Within r2SCANh, Ge16 In1 O48 Sr15 (space group Fmm2) is found to have an atomic volume of 11.0 Å³/atom.
Within r2SCAN, Nb7Ni6 (space group R-3m) is found to have an atomic volume of 14.3 Å³/atom.
Within r2SCAN+rVV10, Al1 Sc2 (space group P6₃/mmc) is found to have an atomic volume of 21.1 Å³/atom.
Within r2SCAN, B4 Ta2 Ti1 (space group Immm) is found to have an atomic volume of 10.1 Å³/atom.
When LaVO4 (P21/c) is measured, the volume is 13.90 Å³/atom (293 K, diffraction). Within HSE06, monoclinic lanthanum vanadate is found to have an atomic volume of 13.9 Å³/atom.
Within r2SCAN, Rh2 Sb1 Sr2 (space group C2/c) is found to have an atomic volume of 24.3 Å³/atom.
Al48 B1 Ti16 (space group Fm3̄m) (no spin) was studied in r2SCAN, where its atomic volume equals 15.5 Å³/atom.
Bi1 Cu1 Sr1 (space group P6₃/mmc) was studied in PBEsol, where its atomic volume equals 26.7 Å³/atom.
Within r2SCAN, Co2MnSb (space group P4/mmm) is found to have an atomic volume of 13.5 Å³/atom.
Experiment gives Co(C5H3ON4)(N3)·H2O (P21/c) a volume of 10.47 Å³/atom (293 K, diffraction). Within r2SCAN+rVV10, Co(C5H3ON4)(N3)·H2O (space group P21/c) is found to have an atomic volume of 10.1 Å³/atom.
Within r2SCAN, Ti3C2P (space group P63/mmc) is found to have an atomic volume of 11.8 Å³/atom.
Experiment gives BaTi5O11 (P21/c) a volume of 11.77 Å³/atom (diffraction). Within HSE06, BaTi5O11 (space group P21/c) is found to have an atomic volume of 11.8 Å³/atom.